Computed values

We ran DFT-PBE on YScO3 (space group P63/mmc) and found that its mean atomic volume is 13.8 Å^3/atom.

When S (space group P3221) is calculated with r2SCAN+D3(BJ), the mean atomic volume is 23.8 Å^3/atom. In the lab, S (Fddd) shows a volume of 25.52 Å³/atom (diffraction).